DFT results

Task: estimate the GW (G0W0 from PBE) result for AlGaSeS (space group P3m1) (+2.4% biaxial strain in the (0001) plane, other dimensions held).
Answer: calculated minimum direct energy gap 2.247 eV

Q: What does PBE give for Ge5Si9 (space group C2) (+1.6% biaxial strain in the (001) plane, other dimensions held)?
A: The orientationally averaged effective hole mass (harmonic average) is 0.159 m0 and the average in-plane normal stress (+ tensile, − compressive) is 2.892 GPa.

Task: estimate the PBEsol result for Cs2AuAgCl6 (space group Fm-3m).
Answer: electronic DOS in a window of about ±0.2 eV centered on the Fermi energy 0.229 states/eV per atom

Task: estimate the PBEsol result for Ru2SrBaO6 (space group Imm2).
Answer: electronic DOS in a window of about ±0.2 eV centered on the Fermi energy 0.477 states/eV per atom, spin polarisation near the Fermi level -12.54 % and maximum local spin moment 0.919 μB

Task: estimate the r2SCAN result for rock-salt InN (space group Fm-3m).
Answer: bulk modulus B 186 GPa
As measured, it has a bulk modulus of 170 GPa.

Task: estimate the LDA+U result for Pb2SnTiO6 (space group Imm2).
Answer: calculated band gap 2.52 eV

Task: estimate the PBE result for ZrSnBa2O6 (space group P4/mmm).
Answer: ΔE_f -2.75 eV atom⁻¹

Q: What does MACE-MPA-0 (machine-learned potential) give for CdGeSi2O7 (space group C2)?
A: The volume per atom is 11.3 Å^3/atom.

Task: estimate the PBE result for TlGaF4 (space group I-4m2) (remark: without LO-TO splitting).
Answer: maximum zone-center phonon frequency (no LO-TO splitting) 577 cm⁻¹

Q: What does PBEsol give for SrSnBi2 (space group I4/mmm)?
A: The volume per atom is 30.2 Å^3/atom.

Q: What does PBEsol give for NbTiBa2O6 (space group P4/mmm)?
A: The ΔE_f is -3.11 eV atom⁻¹.

Q: What does PBEsol give for CuBiLaS4 (space group I4mm) (at 15 GPa)?
A: The a is 4.081 Å, the lattice constant c is 15.03 Å, the D_calc is 7.158 g/cc, the ⟨d_NN⟩ is 2.417 Å and the mean distance between the bismuth site and the 9 closest atoms is 2.863 Å.

Task: estimate the PBEsol result for Sn3SSeTe (space group P3m1) (on the lattice of Pb3SSeTe).
Answer: ⟨d_NN⟩ 2.948 Å and mean distance between the tin site and the 6 closest atoms 3.082 Å

Task: estimate the PET-OMAD-S (machine-learned potential) result for SnSi3 (space group R3m) (+1.5% biaxial strain in the (0001) plane).
Answer: volume per atom 23.8 Å^3/atom

Q: What does PBEsol give for In2TeS (space group Ima2) (+1% uniaxial strain along [100])?
A: The volume per atom is 27.7 Å^3/atom.

Task: estimate the WC result for SrTiO3 (space group R3m).
Answer: volume per atom 11.9 Å^3/atom
As measured, SrTiO3 (Pm-3m) has a volume of 11.85 Å³/atom (diffraction).